Computed values

Task: estimate the LDA result for a (0001) slab of intermetallic Fe3Ni in No. 166 (5.7 Å film).
Answer: calculated band gap 0.00 eV

Task: estimate the HISS result for a (100) slab of yttrium tin selenide (Y5SnSe4) in No. 87 (13.7 Å film).
Answer: calculated band gap 0.00 eV

Q: What does HSE06 give for a (11-20) slab of gold indium tin antimonide (AuIn2Sn2Sb) in No. 166 (10.8 Å film)?
A: The calculated band gap is 0.00 eV.

Q: What does HSE06 give for samarium bismuth oxide (Sm2BiO2) in No. 139?
A: The calculated band gap is 0.00 eV.

Task: estimate the PBEsol+DMFT result for a thin (100)-oriented layer of intermetallic V3Ga2 (about 10 Å thick, with Al for the outermost Ga).
Answer: calculated band gap 0.00 eV

Q: What does r²SCAN give for the (11-20) surface of PdAu3In3Sn3 in P3m1 (8.9 Å film)?
A: The calculated band gap is 0.00 eV.

Q: What does HSE12s give for a (001) film of Mg2Pd4Sn3 (about 9 Å thick ({0001} on the underlying hexagonal axes), with Ga for the outermost Sn)?
A: The calculated band gap is 0.00 eV.

Task: estimate the v2-sregTM result for magnesium cadmium tin selenide (MgCd2Sn2Se5) in No. 160.
Answer: calculated band gap 0.00 eV

Q: What does TASK give for a (11-20) slab of CdHg4Se2Te3 in No. 160 (9.0 Å film) (remark: doubtful: the cells may differ in a second way, such as a distortion that only some of them made, so their differences needn't come from the stated change)?
A: The calculated band gap is 1.39 eV.

Q: What does HSE06+D3 give for a two-dimensional crystal of hafnium telluride (HfTe5) in No. 8 (3 layers)?
A: The calculated band gap is 0.65 eV.
Experiment gives bulk HfTe5 (Cmcm) a band gap of 0.01 eV (single crystal, 4.2 K, magneto-infrared Landau level spectroscopy).

Task: estimate the HSE06+D3(BJ) result for a two-dimensional crystal of gallium selenide (Ga2Se3) in No. 12 (2 layers).
Answer: calculated band gap 2.07 eV
In experiments on bulk Ga2Se3 (phase not stated), the band gap is 2.0 eV.

Task: estimate the r²SCAN result for a (11-20) slab of Al2Ga3P3Sb2 in No. 160 (6.1 Å film).
Answer: calculated band gap 0.47 eV

Q: What does HISS give for a (100) slab of intermetallic NbRh2Zn in No. 139 (6.1 Å film)?
A: The calculated band gap is 0.00 eV.

Task: estimate the HSE06 result for a (010) slab of copper oxide (Cu2O3) in No. 43 (5.9 Å film).
Answer: calculated band gap 1.45 eV

Task: estimate the HSE06 result for AgAu2CuIn4Te8 in No. 38.
Answer: calculated band gap 0.36 eV

Task: estimate the r2SCAN+SOC result for zirconium selenide (ZrSe) in No. 109.
Answer: calculated band gap 0.00 eV

Task: estimate the HSE06 result for Ba3O16Pb5Si4 in No. 6.
Answer: calculated band gap 4.54 eV

Task: estimate the HSE06 result for a (010) slab of Pb4SSeTe2 in No. 8 (6.6 Å film).
Answer: calculated band gap 0.91 eV

Q: What does HISS+SOC give for a (100) slab of lanthanum palladium antimonide (LaPdSb2) in No. 129 (6.7 Å film)?
A: The calculated band gap is 0.00 eV.

Q: What does HSE06 give for CuHg2InSe4 in Cm?
A: The calculated band gap is 0.27 eV.

Task: estimate the HSE06 result for a (001) slab of intermetallic PdNiSn4 in No. 14 (10.2 Å film).
Answer: calculated band gap 0.00 eV

Task: estimate the r²SCAN result for intermetallic Ir2Co3Ag in No. 156.
Answer: calculated band gap 0.00 eV

Task: estimate the HSE12 result for a (010) slab of La4N2O3 in No. 12 (3.7 Å film).
Answer: calculated band gap 2.40 eV

Q: What does HSE06 give for intermetallic Zr2Co2Cu in No. 127?
A: The calculated band gap is 0.00 eV.